{"formula": "Li3FeN2", "sg": "No. 72", "case": "ε_[010] = +1.2%, uniaxial", "xc": "PET-OMat-S (machine-learned potential)", "elastic strain energy [meV per atom]": 0.849, "applied uniaxial stress (σ > 0 for tension) [GPa]": 2.496}
{"formula": "BaAl2SnO6", "sg": "R32", "xc": "HSE06@PBE", "computed Eg [eV]": 1.70}
{"formula": "Au", "measured": "Debye temperature 178 K (fcc, 298 K, calorimetric)", "xc": "PBEsol", "Debye temperature ΘD from the average sound velocity [K]": 152.1}
{"formula": "TiGeSi2O8", "sg": "No. 156", "case": "15 GPa", "xc": "LDA", "remark": "doubtful", "CBM effective mass [m₀]": 4.48}
{"formula": "CuIn2GeO6", "sg": "No. 187", "case": "(0001) biaxial strain, ε = -1.2%", "xc": "PBEsol", "computed Eg [eV]": 0.00}
{"formula": "Tl3AsS3", "sg": "No. 160", "case": "1 GPa", "measured": "Tl3AsS3 (R3m) at ambient pressure: volume 26.41 Å³/atom (diffraction)", "xc": "PBE", "V/N [Å³/atom]": 27.5}
{"formula": "ZrPt3Se8", "sg": "No. 10", "case": "(001) biaxial strain, ε = +1.6%", "xc": "r2SCAN", "density of states within about 0.4 eV of the Fermi energy [states/eV per atom]": 0.220}
{"formula": "KMgLaMoO6", "sg": "No. 216", "xc": "HSE06@PBE", "computed Eg^dir [eV]": 3.856}
{"formula": "vacancy-ordered double perovskite K2SnBr6", "sg": "No. 225", "case": "(001) biaxial strain, ε = -1.6%", "xc": "r2SCAN", "elastic strain energy [meV per atom]": 1.285, "⟨σ∥⟩ (tension positive) [GPa]": -0.371}
{"formula": "TiTa3NbC5", "sg": "Imm2", "case": "-0.75% uniaxial strain along [001]", "xc": "WC", "density of states within about 0.2 eV of the Fermi energy [states/eV per atom]": 0.308}
{"formula": "NbCo2", "sg": "Fd-3m", "measured": "volume 12.95 Å³/atom (diffraction)", "xc": "revTPSS", "V/N [Å³/atom]": 12.4}
{"formula": "Zn2GeSiN4", "sg": "No. 7", "xc": "SevenNet-0 (machine-learned potential)", "B0 [GPa]": 177}
{"formula": "hexagonal diamond Si", "case": "(0001) biaxial strain, ε∥ = +4.5%, ε⊥ = 0", "measured": "unstrained Si (Fd-3m): hole mass 0.52 m_e (density-of-states, heavy and light bands, split-off band excluded)", "xc": "PBEsol", "harmonic mean of the directional hole effective masses [m₀]": 0.229, "elastic strain energy [meV per atom]": 54.84, "⟨σ∥⟩ (tension positive) [GPa]": 8.857}
{"formula": "WMo2S6", "case": "isolated sheet", "xc": "PBEsol", "lattice parameter a [Å]": 5.441, "⟨dNN⟩ [Å]": 2.393, "out-of-plane distance between the outermost atoms [Å]": 3.122}
{"formula": "CuGeO2", "sg": "No. 36", "xc": "PBEsol", "remark": "doubtful: it relaxed to a cell whose proportions differ from the given one's by over 8%", "V/N [Å³/atom]": 11.6}
{"formula": "Pb2ZrHfO6", "sg": "No. 160", "case": "ε_[0001] = +0.8%, uniaxial", "xc": "WC", "CBM effective mass [m₀]": 0.35}
{"formula": "NiZnSe2", "sg": "R-3m", "case": "-0.8% biaxial strain in the (0001) plane", "xc": "PBE", "density of states within about 0.2 eV of the Fermi energy [states/eV per atom]": 0.613, "mean carrier speed at the Fermi energy [10⁵ m/s]": 5.014, "elastic strain energy [meV per atom]": 0.877, "⟨σ∥⟩ (tension positive) [GPa]": -1.066}
{"formula": "tetragonal PbTiO3", "case": "(001) biaxial strain, ε = -0.8%", "measured": "unstrained PbTiO3 (P4mm): density 7.9 g/cm³ (single crystal); unstrained PbTiO3 (P4mm): a = 3.901, c = 4.15 Å (300 K, synchrotron powder XRD)", "xc": "PBEsol", "lattice parameter a [Å]": 3.844, "cell parameter along the c axis [Å]": 4.307, "density [g/cc]": 7.908, "⟨dNN⟩ [Å]": 1.990, "distance from titanium to the closest atom in its first coordination shell [Å]": 1.766, "distance from titanium to the furthest atom in its first coordination sphere [Å]": 1.962}
{"formula": "YMn2Sb2", "sg": "No. 164", "xc": "r2SCAN", "net magnetic moment μ [μ_B/atom]": 0.00}
{"formula": "alpha-SnO", "sg": "No. 129", "measured": "volume 17.48 Å³/atom (diffraction)", "xc": "rev-vdW-DF2", "V/N [Å³/atom]": 17.9}
{"formula": "Ni", "sg": "No. 139", "measured": "Ni (Fm-3m): ordered moment 0.62 μB (for Ni, neutron scattering)", "xc": "TPSS", "maximum atom-resolved spin moment [μ_B]": 0.003}
{"formula": "BaPbSn2O6", "sg": "No. 38", "case": "in the unit cell of SrPbSn2O6", "xc": "LAK", "computed Eg [eV]": 2.22}
{"formula": "CaMgAsBr", "sg": "No. 25", "xc": "PET-OMat-S (machine-learned potential)", "V/N [Å³/atom]": 33.4}
{"formula": "Pt3Zn3Ga2", "sg": "No. 25", "case": "in the unit cell of Pt3Zn3Sn2", "xc": "r²SCAN+rVV10", "density of states within about 0.2 eV of the Fermi energy [states/eV per atom]": 0.346}
{"formula": "VW2Ge3Si3", "sg": "No. 8", "case": "(001) biaxial strain, ε = -1.5%", "xc": "PBE", "computed Eg [eV]": 0.00}
{"formula": "Fe2Co5Cu3", "sg": "No. 156", "xc": "PBEsol", "computed Eg [eV]": 0.00}
{"formula": "Ba2LaNbO6", "sg": "No. 12", "case": "ε_[001] = +3%, uniaxial", "xc": "PBE", "distance from barium to the furthest atom in its first coordination sphere [Å]": 2.912, "avg. transverse strain εT [%]": -0.944}
{"formula": "YTaBr2Cl6", "sg": "No. 1", "case": "ε_[001] = +1%, uniaxial", "xc": "PBE+D3(BJ)", "distance from bromine to the furthest atom in its first coordination sphere [Å]": 2.610}
{"formula": "3C-SiC", "case": "+2.4% strain along [001], no Poisson relaxation", "measured": "unstrained SiC (3C (zinc blende), F-43m): highest zone-centre phonon 797.5 cm⁻¹ (292 K, FTIR reflectance)", "xc": "LDA", "remark": "without LO-TO splitting", "ω_max(Γ) [1/cm]": 780}
{"formula": "RuNiSi2", "sg": "No. 4", "case": "(100) biaxial strain, ε = +0.8%", "xc": "LDA", "elastic strain energy [meV per atom]": 1.702, "⟨σ∥⟩ (tension positive) [GPa]": 3.034}
{"formula": "ordered Ga0.625Al0.375Se", "sg": "No. 156", "xc": "HSE06@PBE", "computed Eg^dir [eV]": 2.072}
{"formula": "BiAlO3", "sg": "No. 160", "case": "7.5 GPa", "xc": "PBEsol", "V/N [Å³/atom]": 10.6}